DFT results

Within r2SCAN meta-GGA, tetragonal Ac2AuO2 in I4/mmm is found to have a crystal density of 9.63 g/cm^3 and a cohesion energy of 5.94 eV per atom.
monoclinic Ba2FeO4 in P21/c was studied in r2SCAN meta-GGA, where its G equals 30 GPa and its Young modulus equals 79 GPa.
monoclinic Ga2Te3 in Cc was studied in G0W0 with spin-orbit coupling, where its calculated energy band gap equals 1.43 eV. When Ga2Te3 (sphalerite type, F-43m) is measured, the band gap is 1.1 eV.
monoclinic CuCdGaS3 in Cm was studied in r2SCAN+rVV10, where its crystal density equals 4.64 g/cm^3, its decomposition energy (negative if stable) equals 27 meV/atom and its cohesion energy equals 3.66 eV per atom.
trigonal RbGeIO6 in P312 was studied in r2SCAN meta-GGA, where its calculated energy band gap equals 3.45 eV.
Within r2SCAN meta-GGA, the (1 0 1) face of orthorhombic SrMg4Ni in Pmma (non-spin-polarized) is found to have a work function of 3.03 eV.
tetragonal Pd5GeSb in P4/mmm (gap: HSE06) was studied in r2SCAN, with independent particles, where its thickness for OD 3 at 193 nm equals 66 nm, its film RI at 193 nm equals 1.64 and its film extinction coefficient at 193 nm equals 1.64.
monoclinic Sc8C2N3 in C2/m was studied in r2SCAN meta-GGA, where its λ⟨ω²⟩ (r2SCAN) equals 315 meV² and its ω_log equals 38.0 meV.
tetragonal Ca3Pb2Ga2SiO12 in I41/acd was studied in HSE06 hybrid DFT, where its heat of formation equals -2.18 eV per atom.
Within HSE06 (with r2SCAN's spin-orbit coupling added), 2H-MoTe2 in P63/mmc (gap: HSE06, wavelength: 589, thickness: 500) is found to have a calculated E_g (with SOC) of 1.11 eV and a calculated band gap indirectness with SOC (E_dir − E_g) of 0.26 eV. In the lab, it shows a band gap of 1.0 eV (indirect, bulk).
Y5Se7 in C2/m was studied in r2SCAN+rVV10, where its energy width ΔE of the transparent range above the lowest plasmon resonance equals 0.11 eV, its hyperbolic window width ΔE equals 0.54 eV, its chroma C* equals 9, its L* equals 52, its CIELAB a* equals -1 and its yellowness (b*) equals -9.
rhombohedral ZnInGaO4 in R3m was studied in HSE06 hybrid DFT, where its calculated E_g^dir equals 2.99 eV. In the lab, ZnInGaO4 (R-3m) shows a band gap of 3.5 eV (single crystal).
tetragonal AgCuZnSnSe4 in I-4 was studied in HSE06 hybrid DFT, where its calculated E_g^dir equals 0.79 eV and its calculated E_g (with SOC) equals 0.71 eV. Measurements on AgCuZnSnSe4 (alloy, I-4) find a band gap of 1.12 eV (film).
scheelite-type AgReO4 was studied in DD-r2SCANH with spin-orbit coupling, where its calculated energy band gap equals 4.33 eV.
Cs12S3I5 in P-1 was studied in r2SCAN+rVV10, where its total magnetic moment per atom equals 0.00 μ_B/atom.
YRhIn5 in P4/mmm was studied in r2SCAN meta-GGA, where its cell volume per atom equals 22.8 Å³/atom.